First-principles data

formula  space group  system  observed  functional  remark  result
Cu7S5SeTe  R3m  at 3 GPa  -  PET-MAD-S 1.6 (machine-learned potential)  -  volume 18.0 Å³/atom
Sn3Pb3Se5Te  #99  -  -  DFT (PBEsol)  -  volume 28.3 Å³/atom
ScPS2Se2  #1  -  -  DFT (r2SCAN)  -  transverse speed of sound in a polycrystal 2.194 km/s; elastic Debye temperature 247.7 K
Pt2CuAl  #10  +2% uniaxial deformation along [001]  -  DFT (r2SCAN)  -  longest distance from Pt to its first shell of neighbours 2.841 Å; mean transverse strain -0.726 %
BeHg2SSe2  #44  -  -  DFT (r2SCAN)  -  formation energy -0.42 eV/atom
InAl3O6  #12  -  -  DFT (PBEsol)  -  theoretical band gap 3.25 eV
SiS2 (silicon disulfide)  #140  -  SiS2 (I-42d): volume = 21.34 Å³/atom (diffraction)  MACE-MPA-0+D3(BJ) (machine-learned potential)  -  volume 25.1 Å³/atom
La5Cd2Sn  #140  biaxial ε∥ = -3.6%, (001) plane  -  HSE12s  -  theoretical band gap 0.00 eV
PtPdGe2  Pmn21  +1.5% biaxial strain in the (001) plane, other dimensions held  -  DFT (r2SCAN)  -  mean distance to the nearest neighbour 2.499 Å; shortest distance from Pt to its first shell of neighbours 2.508 Å; longest distance from Pt to its first shell of neighbours 3.037 Å
C18H12CuS12  #2  -  -  N12  doubtful: it includes the strain energy of another functional's geometry  formation energy 0.08 eV/atom
CaLuSeS  P4mm  -  -  SevenNet-0 (machine-learned potential)  -  volume 22.7 Å³/atom
Mn2N (dimanganese nitride)  #58  biaxial ε∥ = -1%, (001) plane  -  hybrid DFT (HSE06)  -  net magnetic moment 2.03 μB/atom
La2CoPtGa4Al8  #139  -  -  vdW-DF3-opt1  -  density of states within about 0.4 eV of the Fermi level 0.281 states/eV per atom
Ca2RhZnO6  #12  at p = 10 GPa  -  MGGAC  -  largest spin moment on one atom 1.528 μB
Gd3Si2  P4/mbm  -  -  PBEsol+SOC  -  net magnetic moment 4.41 μB/atom
In3Al5PAs7  #6  -  -  rSCAN  doubtful: it includes the strain energy of another functional's geometry  formation energy -0.54 eV/atom